First-principles data

1. AgHg₂InTe₂Se₂ [Fmm2, no. 42]: PBEsol transverse speed of sound in a polycrystal 1.407 km/s, elastic Debye temperature 150.5 K
2. HgZnSeTe [R3m]: SevenNet-l3i5+D3(BJ) (machine-learned potential) formation energy -0.3 eV/atom
3. Cu2CdSiS3Se [Cm]: AK13 mean electron effective mass 0.30 m_e
4. SnCGeSi₅ [Pmm2, no. 25], +6.75% shear strain between [001] and [010]: r2SCAN mean distance to the nearest neighbour 2.192 Å, shortest distance from Ge to its first shell of neighbours 2.180 Å, longest distance from Ge to its first shell of neighbours 2.414 Å
5. Cd₂ZnSe₃ [P3m1, no. 156]: r2SCAN density 5.455 g/cm³, mean distance to the nearest neighbour 2.552 Å, lattice constant a 4.215 Å, lattice constant c 10.43 Å, mean distance from the Se site to its 4 nearest neighbours 2.592 Å
6. TaPd₂Zn [P4/mmm, no. 123]: r2SCAN+rVV10 density of states within about 0.2 eV of the Fermi level 0.457 states/eV per atom
7. ScZn₂Sb [I4/mmm, no. 139]: r2SCAN volume 19 Å³/atom
8. CsIrTe2 [R-3m], +2.25% uniaxial strain along [0001]: PBEsol (remark: doubtful) mean electronic relative permittivity 13.21, long-wavelength refractive index (mean over directions) 3.635
9. Cs₂K₂BeBi₂ [R3m, no. 160]: r2SCAN+SOC formation energy -0.4 eV/atom
10. BaSrCrTaO₆ [F4̄3m, no. 216], at 4 GPa: HSE06 (remark: not the ground state) lattice constant a 7.907 Å, density 7.442 g/cm³, mean distance to the nearest neighbour 2.138 Å, shortest distance from O to its first shell of neighbours 1.973 Å, longest distance from O to its first shell of neighbours 1.981 Å, change in volume -2.097 %
11. fluorite-type nickel disilicide: LDA volume 13 Å³/atom; vs expt.: volume 13.17 Å³/atom (diffraction)
12. WTe₃Se₈ [R3̄m, no. 166], at 1 GPa: rVV10 (remark: without LO-TO splitting) highest zone-center phonon frequency 198 cm-1